MgCu<sub>2</sub>VTe<sub>4</sub> (#121) | r2SCAN+rVV10 | volume per atom: 27.9 Å³/atom
BaRh3B2 (P6/mmm), +1% biaxial strain in the (0001) plane | r2SCAN | volume per atom: 14.3 Å³/atom
Sn<sub>3</sub>PbTe<sub>4</sub> (#221) | SG4 | volume per atom: 31.2 Å³/atom
V<sub>6</sub>RuMo (#123) | r2SCAN | volume per atom: 13.4 Å³/atom
GeS (germanium(II) sulfide) (#156) | rVV10 | volume per atom: 24.1 Å³/atom; vs experimental value: GeS (Pnma): volume = 20.54 Å³/atom (diffraction)
NaLiGeF<sub>6</sub> (#149) | r2SCAN+D3(BJ)-ATM | volume per atom: 11.6 Å³/atom
IrIn<sub>6</sub> (#123) | PET-OMAD-S (machine-learned potential) | volume per atom: 23.5 Å³/atom
Al3NPAs (P3m1) | HSE06 | volume per atom: 17.5 Å³/atom